Relaxed structures from a DFT study of interstitial Cr in WSe2 (P63/mmc)

They can include metastable forms and reference structures, such as a clean host or a free molecule. Learned potentials proposed many of the starting structures, and made any amorphous part.

A periodic cell (CrSe36W18, charge -2, net moment 4 μB), relaxed in HSE06:
55
Lattice="9.9001 0 0 4.95 8.5737 0 0 0 13.1509" pbc="T T T"
Se 1.684 0.974 1.729
Se 4.959 1.004 1.671
Se 8.23 0.962 1.734
Se 3.354 3.803 1.665
Se 6.589 3.809 1.712
Se 9.896 3.815 1.713
Se 4.941 6.649 1.73
Se 8.245 6.67 1.712
Se 11.512 6.648 1.753
W 6.575 1.911 3.383
W 9.896 1.911 3.368
W 3.359 1.952 3.379
W 4.942 4.748 3.388
W 11.623 4.653 3.358
W 8.219 4.753 3.358
W 6.597 7.614 3.368
W 13.192 7.617 3.373
W 9.836 7.73 3.359
Se 1.666 0.968 5.009
Se 8.254 0.951 5.021
Se 6.601 3.814 5.032
Se 9.896 3.819 4.997
Se 11.503 6.643 4.962
Se 4.945 6.683 5.025
Se 8.25 6.666 5.003
Se 4.956 0.993 5.063
Se 3.341 3.808 5.074
Se 6.6 1.907 8.14
Se 9.905 1.891 8.119
Se 4.954 4.754 8.148
Se 8.248 4.76 8.112
Se 11.508 4.766 8.068
Se 6.595 7.623 8.123
Se 9.894 7.582 8.082
Se 13.183 7.606 8.136
Se 3.346 1.931 8.182
W 5.015 0.846 9.786
W 1.657 0.956 9.772
W 8.253 0.962 9.776
W 6.631 3.818 9.786
W 9.909 3.826 9.756
W 3.224 3.921 9.786
W 11.49 6.619 9.765
W 4.954 6.661 9.776
W 8.274 6.663 9.761
Se 3.337 1.926 11.391
Se 6.605 1.904 11.433
Se 9.909 1.926 11.415
Se 4.954 4.758 11.432
Se 8.261 4.765 11.432
Se 6.62 7.611 11.411
Se 13.165 7.599 11.413
Se 11.495 4.771 11.481
Se 9.892 7.57 11.472
Cr 9.899 0 13.146

A periodic cell (CrSe36W18, charge -4, net moment 4 μB), relaxed in HSE06 with forces of up to 0.15 eV/Å left:
55
Lattice="9.9001 0 0 4.95 8.5737 0 0 0 13.1509" pbc="T T T"
Cr 9.909 0.024 0.018
Se 3.34 3.773 1.536
Se 8.23 1.063 1.602
Se 1.682 0.956 1.741
Se 4.949 0.968 1.727
Se 6.592 3.792 1.705
Se 9.91 3.845 1.719
Se 8.244 6.671 1.684
Se 4.877 6.644 1.76
Se 11.587 6.623 1.758
W 8.196 4.798 3.35
W 9.862 7.606 3.346
W 6.665 1.891 3.378
W 9.831 1.904 3.358
W 3.316 2.06 3.364
W 4.856 4.629 3.36
W 11.731 4.578 3.351
W 6.599 7.567 3.356
W 13.168 7.855 3.353
Se 11.586 6.625 4.929
Se 4.872 6.657 4.943
Se 1.667 0.954 4.966
Se 4.938 0.959 4.991
Se 6.597 3.802 5.014
Se 9.909 3.847 4.975
Se 8.246 6.674 5.009
Se 8.268 1.033 5.125
Se 3.337 3.779 5.165
Se 6.587 7.521 7.971
Se 6.588 1.886 8.129
Se 4.967 4.757 8.147
Se 8.227 4.763 8.134
Se 11.56 4.813 8.107
Se 9.881 7.627 8.143
Se 3.22 1.914 8.21
Se 9.981 1.918 8.204
Se 13.217 7.635 8.153
W 1.67 0.637 9.786
W 4.941 0.967 9.796
W 8.245 0.979 9.784
W 6.604 3.778 9.797
W 3.276 3.918 9.797
W 9.932 3.936 9.781
W 5.049 6.684 9.787
W 8.151 6.691 9.768
W 11.553 6.657 9.781
Se 3.222 1.913 11.389
Se 9.979 1.928 11.37
Se 8.235 4.776 11.439
Se 9.874 7.623 11.431
Se 13.193 7.632 11.421
Se 6.59 1.883 11.46
Se 4.962 4.759 11.45
Se 11.55 4.817 11.472
Se 6.618 7.498 11.598

A periodic cell (CrSe36W18, charge +2, net moment 4 μB), relaxed in DD-RSH-CAM:
55
Lattice="9.9001 0 0 4.95 8.5737 0 0 0 13.1509" pbc="T T T"
Se 1.69 0.984 1.723
Se 4.947 0.956 1.671
Se 8.245 0.973 1.701
Se 3.298 3.811 1.669
Se 6.6 3.814 1.657
Se 9.9 3.818 1.673
Se 4.957 6.671 1.698
Se 8.253 6.671 1.673
Se 11.543 6.669 1.673
W 3.322 1.92 3.343
W 6.578 1.915 3.324
W 9.901 1.919 3.349
W 4.946 4.743 3.32
W 8.238 4.758 3.323
W 11.548 4.761 3.328
W 6.612 7.62 3.347
W 9.895 7.622 3.328
W 13.182 7.616 3.338
Se 1.663 0.963 4.993
Se 4.96 0.956 4.993
Se 8.241 0.961 4.982
Se 3.307 3.823 4.991
Se 6.592 3.811 4.983
Se 9.897 3.823 4.987
Se 4.949 6.662 4.978
Se 8.256 6.664 4.988
Se 11.546 6.669 4.987
Se 3.303 1.905 8.158
Se 6.594 1.909 8.157
Se 9.9 1.912 8.166
Se 4.953 4.75 8.157
Se 8.257 4.762 8.161
Se 11.542 4.75 8.153
Se 6.609 7.613 8.162
Se 9.889 7.618 8.151
Se 13.187 7.61 8.151
W 1.667 0.958 9.806
W 4.955 0.952 9.816
W 8.238 0.954 9.797
W 3.302 3.813 9.817
W 6.612 3.816 9.821
W 9.904 3.83 9.824
W 4.949 6.654 9.795
W 8.271 6.659 9.82
W 11.527 6.654 9.801
Se 9.892 1.903 11.447
Se 6.605 7.601 11.444
Se 13.159 7.59 11.421
Se 3.306 1.905 11.472
Se 6.596 1.902 11.471
Se 4.949 4.756 11.471
Se 8.25 4.76 11.488
Se 11.552 4.763 11.476
Se 9.903 7.617 11.473
Cr -0.001 -0.001 13.148

A periodic cell (CrSe36W18, charge +1, net moment 5 μB), relaxed in DD-RSH-CAM:
55
Lattice="9.9001 0 0 4.95 8.5737 0 0 0 13.1509" pbc="T T T"
Se 1.678 0.975 1.728
Se 4.953 0.965 1.698
Se 8.223 0.978 1.729
Se 3.307 3.815 1.698
Se 6.599 3.816 1.696
Se 9.902 3.818 1.692
Se 4.954 6.638 1.73
Se 8.253 6.675 1.692
Se 11.551 6.674 1.692
W 8.245 4.763 3.348
W 11.549 4.763 3.347
W 9.897 7.624 3.346
W 3.314 1.916 3.364
W 6.579 1.918 3.366
W 9.896 1.916 3.362
W 4.948 4.741 3.367
W 6.606 7.616 3.362
W 13.188 7.617 3.361
Se 1.656 0.96 5.007
Se 4.952 0.955 5.016
Se 8.248 0.96 5.008
Se 3.298 3.817 5.017
Se 6.609 3.819 5.019
Se 9.903 3.821 5.004
Se 4.952 6.668 5.008
Se 8.258 6.672 5.004
Se 11.548 6.672 5.003
Se 3.302 1.902 8.141
Se 6.592 1.902 8.14
Se 9.898 1.906 8.136
Se 4.947 4.752 8.14
Se 8.241 4.755 8.126
Se 11.551 4.757 8.128
Se 6.602 7.613 8.136
Se 9.898 7.619 8.129
Se 13.193 7.613 8.137
W 4.952 0.949 9.798
W 1.661 0.957 9.783
W 8.244 0.957 9.782
W 3.3 3.811 9.797
W 6.604 3.81 9.797
W 9.902 3.832 9.778
W 4.953 6.658 9.782
W 8.271 6.656 9.778
W 11.536 6.657 9.78
Se 9.896 1.935 11.414
Se 8.25 4.758 11.448
Se 11.543 4.759 11.447
Se 6.626 7.596 11.415
Se 9.897 7.609 11.446
Se 13.171 7.599 11.416
Se 3.298 1.899 11.452
Se 6.596 1.899 11.452
Se 4.947 4.755 11.452
Cr 0 0 13.149

A periodic cell (CrSe36W18, charge -1, net moment 3 μB), relaxed in DD-RSH-CAM with forces of up to 0.13 eV/Å left:
55
Lattice="9.9001 0 0 4.95 8.5737 0 0 0 13.1509" pbc="T T T"
Cr 3.28 1.884 0.447
Se 1.5 0.876 1.743
Se 5.097 0.885 1.734
Se 8.251 0.957 1.734
Se 6.61 3.821 1.718
Se 9.895 3.818 1.711
Se 3.309 3.952 1.74
Se 4.954 6.668 1.731
Se 8.25 6.657 1.716
Se 11.542 6.666 1.735
W 3.323 1.906 3.321
W 6.63 1.94 3.401
W 9.848 1.949 3.404
W 4.986 4.777 3.399
W 8.255 4.759 3.381
W 11.508 4.769 3.395
W 6.601 7.564 3.401
W 9.884 7.587 3.395
W 13.193 7.611 3.386
Se 1.672 0.97 4.997
Se 4.942 0.965 5.015
Se 3.301 3.791 5.009
Se 11.545 6.668 5.042
Se 8.247 0.945 5.058
Se 6.619 3.827 5.061
Se 9.891 3.826 5.065
Se 4.949 6.671 5.054
Se 8.253 6.653 5.06
Se 3.297 1.911 8.116
Se 6.614 1.911 8.1
Se 9.88 1.906 8.105
Se 4.981 4.771 8.104
Se 11.522 4.776 8.105
Se 6.584 7.594 8.101
Se 9.908 7.595 8.104
Se 13.197 7.621 8.148
Se 8.255 4.77 8.158
W 1.599 0.911 9.735
W 5.006 0.917 9.736
W 3.309 3.891 9.738
W 8.246 0.976 9.789
W 6.596 3.794 9.788
W 9.923 3.792 9.788
W 4.966 6.656 9.788
W 8.251 6.708 9.786
W 11.54 6.659 9.787
Se 3.297 1.914 11.234
Se 9.914 1.89 11.449
Se 4.952 4.754 11.448
Se 8.255 4.77 11.429
Se 11.554 4.759 11.446
Se 6.589 7.631 11.449
Se 9.909 7.629 11.447
Se 13.197 7.621 11.436
Se 6.579 1.897 11.452

A periodic cell (CrSe36W18, net moment 4 μB), relaxed in DD-RSH-CAM:
55
Lattice="9.9001 0 0 4.95 8.5737 0 0 0 13.1509" pbc="T T T"
Se 1.67 0.975 1.725
Se 4.954 0.967 1.684
Se 8.231 0.977 1.728
Se 3.311 3.809 1.698
Se 6.593 3.814 1.693
Se 9.9 3.82 1.681
Se 4.953 6.634 1.72
Se 8.255 6.671 1.691
Se 11.545 6.673 1.689
W 8.25 4.754 3.346
W 11.543 4.757 3.344
W 9.896 7.643 3.344
W 3.323 1.908 3.364
W 6.574 1.917 3.364
W 9.898 1.936 3.362
W 4.949 4.752 3.368
W 6.599 7.614 3.359
W 13.192 7.607 3.359
Se 1.652 0.959 5.008
Se 4.956 0.957 5.025
Se 8.254 0.958 5.006
Se 3.303 3.813 5.015
Se 6.605 3.818 5.02
Se 9.904 3.828 5.011
Se 4.955 6.671 5.014
Se 8.261 6.669 5.001
Se 11.543 6.671 5.001
Se 3.307 1.904 8.144
Se 6.588 1.904 8.143
Se 9.896 1.903 8.13
Se 4.946 4.746 8.133
Se 8.244 4.756 8.126
Se 11.546 4.76 8.128
Se 6.595 7.616 8.137
Se 9.894 7.616 8.119
Se 13.197 7.615 8.137
W 4.955 0.93 9.8
W 1.658 0.965 9.785
W 8.251 0.962 9.786
W 3.306 3.819 9.8
W 6.599 3.819 9.799
W 9.901 3.821 9.777
W 4.953 6.637 9.782
W 8.275 6.659 9.78
W 11.525 6.664 9.78
Se 9.898 1.938 11.425
Se 11.538 4.764 11.447
Se 6.618 7.598 11.417
Se 13.179 7.599 11.417
Se 3.305 1.901 11.454
Se 6.595 1.903 11.454
Se 4.95 4.753 11.464
Se 8.256 4.76 11.45
Se 9.897 7.606 11.46
Cr 14.844 8.571 13.149

A periodic cell (CrSe36W18, net moment 2 μB), relaxed in DD-RSH-CAM with forces of up to 0.12 eV/Å left:
55
Lattice="9.9001 0 0 4.95 8.5737 0 0 0 13.1509" pbc="T T T"
Cr 3.259 1.902 0.456
Se 1.51 0.871 1.74
Se 5.074 0.902 1.729
Se 8.246 0.957 1.725
Se 6.613 3.82 1.699
Se 9.901 3.817 1.7
Se 3.321 3.948 1.74
Se 4.951 6.664 1.72
Se 8.252 6.658 1.701
Se 11.544 6.665 1.721
W 3.295 1.908 3.323
W 6.629 1.949 3.389
W 9.856 1.938 3.39
W 5 4.774 3.391
W 8.255 4.76 3.368
W 11.516 4.764 3.384
W 6.603 7.563 3.387
W 9.88 7.588 3.38
W 13.192 7.61 3.373
Se 8.245 0.946 5.041
Se 1.66 0.957 4.999
Se 4.942 0.965 5.003
Se 3.307 3.803 5.005
Se 9.895 3.824 5.049
Se 4.949 6.671 5.043
Se 8.26 6.654 5.047
Se 11.542 6.667 5.028
Se 6.625 3.825 5.056
Se 3.3 1.905 8.131
Se 6.619 1.915 8.113
Se 9.877 1.909 8.115
Se 4.972 4.771 8.115
Se 11.529 4.776 8.118
Se 6.588 7.595 8.115
Se 9.906 7.596 8.118
Se 8.256 4.767 8.164
Se 13.198 7.618 8.156
W 1.595 0.918 9.744
W 5.014 0.923 9.749
W 8.247 0.972 9.796
W 6.595 3.803 9.798
W 9.922 3.797 9.796
W 3.309 3.881 9.752
W 4.965 6.657 9.796
W 8.25 6.699 9.796
W 11.542 6.662 9.796
Se 3.3 1.904 11.244
Se 8.255 4.767 11.442
Se 13.197 7.618 11.445
Se 6.588 1.901 11.458
Se 9.906 1.893 11.455
Se 4.947 4.754 11.457
Se 11.555 4.762 11.454
Se 6.591 7.63 11.454
Se 9.906 7.624 11.453

A periodic cell (CrSe36W18, charge -2), relaxed in DD-RSH-CAM:
55
Lattice="9.9001 0 0 4.95 8.5737 0 0 0 13.1509" pbc="T T T"
Cr 3.251 1.849 0.509
Se 5.062 0.908 1.635
Se 3.312 3.904 1.643
Se 1.51 0.882 1.661
Se 8.245 0.969 1.707
Se 6.62 3.826 1.668
Se 9.892 3.813 1.675
Se 4.957 6.659 1.698
Se 8.247 6.668 1.675
Se 11.544 6.663 1.71
W 3.313 1.891 3.29
W 8.252 4.766 3.348
W 13.2 7.614 3.342
W 9.87 1.941 3.37
W 6.608 1.959 3.365
W 11.523 4.734 3.352
W 4.995 4.755 3.361
W 6.608 7.589 3.363
W 9.869 7.617 3.354
Se 1.682 0.975 4.98
Se 4.94 0.974 4.991
Se 8.242 0.952 5.011
Se 3.308 3.781 4.976
Se 6.623 3.832 5.031
Se 9.893 3.824 5.025
Se 4.954 6.669 5.01
Se 8.256 6.667 5.019
Se 11.543 6.663 4.984
Se 6.609 1.913 8.133
Se 9.888 1.899 8.136
Se 4.972 4.76 8.143
Se 11.531 4.769 8.146
Se 6.58 7.606 8.13
Se 9.905 7.605 8.141
Se 3.297 1.907 8.166
Se 8.259 4.77 8.199
Se 13.2 7.621 8.188
W 1.609 0.918 9.779
W 5 0.934 9.783
W 8.244 0.99 9.82
W 6.588 3.788 9.823
W 9.935 3.775 9.82
W 3.31 3.866 9.789
W 4.98 6.651 9.821
W 8.236 6.73 9.816
W 11.533 6.659 9.813
Se 3.31 1.918 11.383
Se 6.574 1.901 11.494
Se 9.921 1.886 11.494
Se 4.948 4.744 11.488
Se 8.258 4.774 11.452
Se 11.557 4.76 11.478
Se 6.593 7.648 11.497
Se 9.904 7.633 11.478
Se 13.194 7.62 11.457

A periodic cell (CrSe36W18, charge -2, net moment 2 μB), relaxed in DD-RSH-CAM with forces of up to 0.23 eV/Å left:
55
Lattice="9.9001 0 0 4.95 8.5737 0 0 0 13.1509" pbc="T T T"
Cr 3.283 1.885 0.46
Se 1.498 0.869 1.719
Se 5.096 0.882 1.716
Se 8.251 0.963 1.728
Se 6.613 3.818 1.698
Se 9.889 3.82 1.695
Se 3.313 3.965 1.715
Se 4.953 6.663 1.729
Se 8.253 6.663 1.702
Se 11.542 6.665 1.716
W 3.318 1.902 3.315
W 6.63 1.951 3.391
W 9.855 1.953 3.392
W 5.002 4.758 3.391
W 8.247 4.761 3.372
W 11.5 4.779 3.381
W 6.613 7.567 3.39
W 9.893 7.574 3.387
W 13.178 7.61 3.374
Se 1.668 0.969 4.993
Se 4.942 0.961 5.004
Se 8.25 0.951 5.044
Se 3.296 3.794 4.996
Se 4.947 6.669 5.037
Se 11.545 6.664 5.04
Se 6.622 3.823 5.064
Se 9.887 3.827 5.053
Se 8.252 6.657 5.055
Se 3.311 1.908 8.142
Se 6.617 1.917 8.109
Se 9.878 1.897 8.103
Se 4.975 4.768 8.112
Se 11.52 4.783 8.101
Se 6.584 7.606 8.103
Se 9.908 7.584 8.104
Se 8.258 4.768 8.176
Se 13.199 7.619 8.159
W 1.586 0.917 9.748
W 5.033 0.889 9.753
W 8.247 0.981 9.797
W 6.587 3.799 9.797
W 9.942 3.777 9.796
W 3.285 3.913 9.75
W 4.973 6.657 9.796
W 8.244 6.725 9.795
W 11.526 6.653 9.796
Se 3.309 1.911 11.244
Se 8.259 4.768 11.431
Se 13.2 7.621 11.448
Se 6.588 1.906 11.466
Se 9.908 1.882 11.468
Se 4.944 4.755 11.46
Se 11.549 4.768 11.47
Se 6.586 7.641 11.467
Se 9.903 7.614 11.472

A periodic cell (CrSe36W18, charge -4), relaxed in DD-RSH-CAM:
55
Lattice="9.9001 0 0 4.95 8.5737 0 0 0 13.1509" pbc="T T T"
Cr 3.276 1.91 0.516
Se 1.534 0.885 1.581
Se 5.033 0.913 1.622
Se 6.613 3.816 1.641
Se 9.902 3.806 1.639
Se 3.319 3.908 1.625
Se 8.247 0.981 1.717
Se 4.969 6.651 1.712
Se 8.248 6.672 1.652
Se 11.532 6.656 1.697
W 3.299 1.912 3.308
W 11.515 4.736 3.347
W 8.25 4.758 3.332
W 13.181 7.603 3.325
W 6.585 1.976 3.353
W 9.91 1.958 3.358
W 5.004 4.717 3.355
W 6.641 7.605 3.358
W 9.86 7.599 3.352
Se 1.673 0.972 4.989
Se 4.929 0.965 4.986
Se 8.25 0.957 4.978
Se 3.301 3.795 4.99
Se 6.632 3.823 5.038
Se 9.888 3.819 5.017
Se 4.958 6.666 4.978
Se 8.246 6.656 5.016
Se 11.537 6.661 4.979
Se 6.607 1.916 8.143
Se 9.88 1.889 8.124
Se 4.972 4.76 8.147
Se 11.527 4.776 8.141
Se 6.575 7.616 8.133
Se 9.914 7.589 8.13
Se 3.31 1.902 8.192
Se 8.268 4.774 8.218
Se 13.196 7.621 8.195
W 1.585 0.925 9.791
W 5.015 0.88 9.796
W 8.249 0.995 9.829
W 9.958 3.747 9.83
W 6.581 3.792 9.827
W 3.287 3.89 9.796
W 4.978 6.651 9.825
W 11.519 6.654 9.825
W 8.243 6.761 9.827
Se 3.31 1.902 11.391
Se 6.574 1.908 11.503
Se 9.919 1.877 11.525
Se 4.945 4.745 11.499
Se 8.268 4.778 11.45
Se 11.557 4.76 11.51
Se 9.904 7.625 11.52
Se 13.2 7.623 11.479
Se 6.581 7.658 11.512

A periodic cell (CrSe36W18, charge -4, net moment 4 μB), relaxed in DD-RSH-CAM with forces of up to 0.15 eV/Å left:
55
Lattice="9.9001 0 0 4.95 8.5737 0 0 0 13.1509" pbc="T T T"
Cr 3.304 1.998 0.403
Se 6.649 3.794 1.636
Se 1.544 0.884 1.71
Se 5.052 0.895 1.732
Se 8.246 0.966 1.717
Se 9.886 3.792 1.653
Se 8.239 6.638 1.71
Se 4.941 6.655 1.727
Se 11.529 6.675 1.712
Se 3.317 3.997 1.788
W 3.29 1.92 3.315
W 6.634 1.973 3.379
W 9.876 1.956 3.376
W 5.13 4.727 3.386
W 8.251 4.704 3.365
W 11.412 4.778 3.379
W 6.599 7.571 3.381
W 9.88 7.561 3.38
W 13.162 7.629 3.361
Se 1.667 0.963 4.993
Se 4.934 0.965 4.984
Se 8.249 0.956 5.022
Se 3.31 3.849 4.957
Se 8.235 6.636 5.031
Se 4.931 6.666 5.015
Se 11.541 6.679 5.03
Se 6.659 3.794 5.109
Se 9.879 3.796 5.078
Se 9.819 1.923 8.028
Se 9.927 7.506 8.033
Se 11.508 4.743 8.125
Se 4.964 4.813 8.124
Se 3.35 1.866 8.2
Se 6.573 1.943 8.158
Se 8.262 4.754 8.162
Se 13.194 7.636 8.176
Se 6.63 7.657 8.177
W 5.087 0.69 9.768
W 8.28 1.021 9.806
W 1.457 1.059 9.763
W 9.885 3.722 9.805
W 3.305 3.913 9.759
W 6.585 3.889 9.806
W 4.968 6.68 9.804
W 8.36 6.669 9.805
W 11.493 6.651 9.8
Se 3.357 1.855 11.191
Se 6.558 1.931 11.436
Se 13.194 7.635 11.443
Se 6.63 7.681 11.415
Se 11.54 4.733 11.457
Se 4.934 4.798 11.465
Se 8.262 4.755 11.463
Se 9.855 1.91 11.563
Se 9.931 7.536 11.557

A periodic cell (CrSe36W18, charge -2, net moment 4 μB), relaxed in DD-RSH-CAM:
55
Lattice="9.9001 0 0 4.95 8.5737 0 0 0 13.1509" pbc="T T T"
Se 1.671 0.967 1.718
Se 4.949 0.981 1.697
Se 8.228 0.973 1.722
Se 3.323 3.813 1.672
Se 6.585 3.808 1.703
Se 9.902 3.825 1.686
Se 4.95 6.647 1.717
Se 8.258 6.666 1.687
Se 11.539 6.661 1.704
W 3.319 1.949 3.377
W 6.587 1.912 3.381
W 9.892 1.927 3.363
W 4.934 4.748 3.384
W 11.583 4.725 3.351
W 8.24 4.764 3.352
W 6.616 7.603 3.362
W 9.875 7.643 3.353
W 13.19 7.62 3.364
Se 1.652 0.958 5.012
Se 4.949 0.968 5.031
Se 8.259 0.955 5.024
Se 6.6 3.814 5.032
Se 9.903 3.827 5.01
Se 4.955 6.681 5.021
Se 8.26 6.662 5.019
Se 11.536 6.66 5
Se 3.314 3.817 5.058
Se 3.313 1.915 8.145
Se 6.588 1.911 8.123
Se 9.896 1.893 8.122
Se 4.948 4.746 8.133
Se 8.25 4.76 8.115
Se 11.535 4.756 8.086
Se 6.59 7.618 8.119
Se 9.902 7.606 8.113
Se 13.198 7.617 8.135
W 4.976 0.93 9.791
W 1.658 0.952 9.78
W 8.232 0.977 9.781
W 6.607 3.807 9.793
W 9.918 3.823 9.76
W 3.268 3.852 9.793
W 4.96 6.644 9.782
W 11.529 6.623 9.767
W 8.262 6.666 9.763
Se 3.31 1.913 11.439
Se 9.901 1.925 11.428
Se 8.265 4.766 11.439
Se 6.621 7.602 11.423
Se 9.901 7.593 11.448
Se 13.178 7.608 11.423
Se 6.591 1.908 11.46
Se 4.948 4.748 11.46
Se 11.527 4.76 11.473
Cr 14.846 8.571 13.149

A periodic cell (CrSe36W18, charge -4, net moment 4 μB), relaxed in DD-RSH-CAM with forces of up to 0.13 eV/Å left:
55
Lattice="9.9001 0 0 4.95 8.5737 0 0 0 13.1509" pbc="T T T"
Cr 0.011 0.019 0.007
Se 8.225 1.049 1.61
Se 3.311 3.803 1.595
Se 1.693 0.948 1.75
Se 4.94 0.967 1.729
Se 6.598 3.785 1.714
Se 9.9 3.82 1.708
Se 11.594 6.647 1.739
Se 8.259 6.667 1.677
Se 4.899 6.646 1.769
W 6.665 1.877 3.388
W 9.834 1.889 3.368
W 3.3 2.046 3.376
W 4.876 4.644 3.372
W 11.644 4.649 3.358
W 8.225 4.791 3.354
W 6.634 7.566 3.37
W 9.88 7.589 3.354
W 13.175 7.842 3.364
Se 1.667 0.947 4.99
Se 4.929 0.956 5.004
Se 6.606 3.798 5.021
Se 9.893 3.823 5.001
Se 4.894 6.662 4.96
Se 8.263 6.665 5.032
Se 11.592 6.651 4.963
Se 8.264 1.021 5.138
Se 3.299 3.811 5.13
Se 6.589 7.533 7.986
Se 6.588 1.888 8.109
Se 4.969 4.751 8.127
Se 8.228 4.761 8.124
Se 11.555 4.804 8.079
Se 9.888 7.629 8.129
Se 13.209 7.627 8.147
Se 3.238 1.923 8.194
Se 9.969 1.914 8.183
W 1.673 0.683 9.776
W 4.957 0.969 9.791
W 8.23 0.984 9.774
W 6.6 3.767 9.79
W 3.269 3.929 9.788
W 9.939 3.929 9.768
W 11.536 6.633 9.771
W 5.039 6.668 9.777
W 8.171 6.686 9.757
Se 3.236 1.924 11.39
Se 9.966 1.93 11.366
Se 8.238 4.774 11.431
Se 9.878 7.618 11.429
Se 13.186 7.623 11.408
Se 6.594 1.886 11.467
Se 4.961 4.755 11.453
Se 11.539 4.81 11.482
Se 6.62 7.51 11.556
